| Compound | Symmetry | System | experimental value | Method | Remark | Result |
|---|---|---|---|---|---|---|
| GaAlSiO5 | P-1 | gap: G0W0, wavelength: 589, thickness: 500 | - | G₀W₀@r2SCAN | - | calculated G0W0 band gap to which the spectrum is shifted 7.77 eV |
| AuCu3-type YPt3 | - | point defect H_i | - | r2SCAN | - | binding energy of an extra hydrogen atom to the host lattice 0.07 eV; ΔV on adding one H atom 4.3 Å^3; difference in total cell magnetic moment (with minus without one interstitial H atom) 0.00 μ_B |
| LiRuGe | R-3m | - | - | r2SCAN | - | crystallographic density D_x 5.98 g/cc; E_coh per atom 4.05 eV per atom; Fermi-level density of states 0.613 per eV per atom |
| Si: silicon with 1 C and 2 H added, structure fe4f3f | - | - | - | r2SCAN | - | E − E_initial -0.41 eV |
| Ca3Be2As2S2 | R-3m | - | - | HSE06 | - | calculated E_gap 1.51 eV |
| SbO(PO4) | C2/c | (110) facet | - | band alignment in G0W0 (on r2SCAN's bands) | - | G0W0 ionization potential 12.95 eV; electron affinity χ of the lowest-energy surface from G_0W_0 6.81 eV |
| TbHfNi2Sb2 | P-4m2 | - | - | r2SCAN | - | crystallographic density D_x 9.74 g/cc; energy above the convex hull of competing phases 70 meV/atom; Fermi-level density of states 0.36 per eV per atom |
| germanium–silicon containing 25% silicon and 10^19.4 aluminum atoms/cm³, annealed at 650 °C following growth at 850 °C in a hydrogen ambient of 10^−1.5 bar | - | - | - | Our DFT code (r2SCAN) | in holes, at the solubility limit | log10 doping limit (cm⁻³) 20.63 |
| PaAu2In | Fm-3m | - | - | r2SCAN | - | formation energy -0.48 eV per atom |
| Ca2ScNbO6 | P2_1/c | - | - | r2SCAN | - | clamped-ion permittivity ε_∞ computed with the r2SCAN functional 4.54 |
| La3PbO | Pm-3m | (111) facet | - | r2SCAN | - | γ_surf 0.88 J/m^2 |
| KAs4O6Cl | P6/mmm | - | volume = 17.68 Å³/atom (diffraction) | vdW-DF3-opt2 | - | V/N 17.6 Å3/atom |
| α-platinum dioxide | P-3m1 | - | PtO2 (P-3m1): band gap = 1.8 eV (nanostructure, quoted from Jin et al.) | r2SCAN+D4 | - | calculated E_gap 1.70 eV |
| 10 µm of 3C-C, doped to 5e15 cm⁻³ | - | - | - | VASP (PBE) | - | breakdown voltage 1850 V; electron drift velocity v_n at electrical breakdown 1.66 10⁷ cm/s; hole ionisation threshold energy 6.28 eV |
| lead dioxide | Fm-3m | - | PbO2 (P42/mnm): density = 9640 kg/m³ (298 K); PbO2 (tetragonal, P42/mnm): cohesive energy = 3.3235 eV per atom (0 K) | r2SCAN+rVV10 | - | crystallographic density D_x 10.67 g/cc; E_coh per atom 3.86 eV per atom; Fermi-level density of states 0.121 per eV per atom |
| Cd-doped (10^16.1 cm⁻³) GaAs alloyed with 25% AlAs and grown at 400 °C with an anion share of 0.5 | - | - | - | VASP (PBEsol with hybrid band edges) | in holes, at the solubility limit | log10 doping limit (cm⁻³) 16.38 |
| K3Cu8S6 | C2/m | - | - | r2SCAN | - | formation energy -0.61 eV per atom |
| MnF2 | P-3m1 | - | - | r2SCAN+rVV10 | - | exfoliation energy excluding the vdW contribution 4.2 meV Å⁻² |
| KRhGe | Pnma | - | - | r2SCAN | - | total magnetic moment per atom 0.00 μB per atom |
| GeAsSe | Pnna | - | - | HSE06 | - | calculated minimum vertical gap between the valence and conduction bands 2.42 eV |
| GaSb, doped with 10^17.4 cm⁻³ Cd, grown at 400 °C with anion share 0.5 | - | - | - | VASP (PBEsol with hybrid band edges) | in holes, at the solubility limit | log10 doping limit (cm⁻³) 19.14 |
| ZrC (B1) under conditions of carbon richness 0 | - | - | - | PBE surface energies in the Wulff construction | - | percentage of dominant facets 51.9 % |
| ScBeAlC2 | P3m1 | - | - | r2SCAN | - | shear modulus G 158 GPa; Young's modulus 369 GPa |
| Th2Ni6Ru2P | Amm2 | (010) surface | - | RPBE | - | dissociative adsorption barrier of gas-phase N2 (RPBE) 0.01 eV; activation barrier E_a for N2(ads) dissociation calculated with the RPBE functional 1.06 eV; RPBE energy of the N2 dissociation transition state relative to the gas-phase molecule and clean surface -0.45 eV; RPBE molecular adsorption energy of N2 -1.52 eV; RPBE dissociative adsorption energy of N2 (adjacent fragments) -1.38 eV |